LDA gives the (0001) surface of ZnAg3 in P63/mmc (11.6 Å film) a work function of 5.01 eV.
LDA predicts that orthorhombic CuW(110) surface in Cmme, #67 (slab thickness = 10.2 Å) has a work function of 4.70 eV.
GGA-PBEsol predicts that tetragonal CaNiP2Zn(100) surface in I-4m2, #119 (slab thickness = 7.7 Å) has a work function of 3.69 eV.
GGA-PBE predicts that hexagonal LaNiZn(10-10) surface in P-62m, #189 (slab thickness = 18.9 Å) has a work function of 2.75 eV.
r²SCAN gives tetragonal LaRhSi3(100) surface in I4mm, #107 (slab thickness = 8.5 Å) a work function of 3.96 eV.
LDA gives antifluorite dimagnesium stannide(110) surface in Fm-3m, #225 (slab thickness = 7.1 Å) a work function of 4.31 eV.
GGA-PBE gives a 2D form of monoclinic S2Se2TaTi in C2/m, #12 (1L) a work function of 5.17 eV.
PW91 predicts that face-centered cubic palladium(111) surface (slab thickness = 8.9 Å) has a work function of 5.32 eV. Measurements on it find a work function of 5.55 eV ((111) face).
GGA-PBEsol gives the (110) surface of TaMn2Al in Fm-3m (6.3 Å film) a work function of 4.81 eV.
GGA-PBEsol gives the (110) surface of HfTi2N3 in I4/mmm (4.3 Å film) a work function of 2.52 eV.
GGA-PBEsol gives orthorhombic Mo5Nb(010) surface in Cmmm, #65 (slab thickness = 4.5 Å) a work function of 4.54 eV.
GGA-PBE predicts that orthorhombic Al3HfNi3Zr2(010) surface in Amm2, #38 (slab thickness = 5.9 Å) has a work function of 3.64 eV.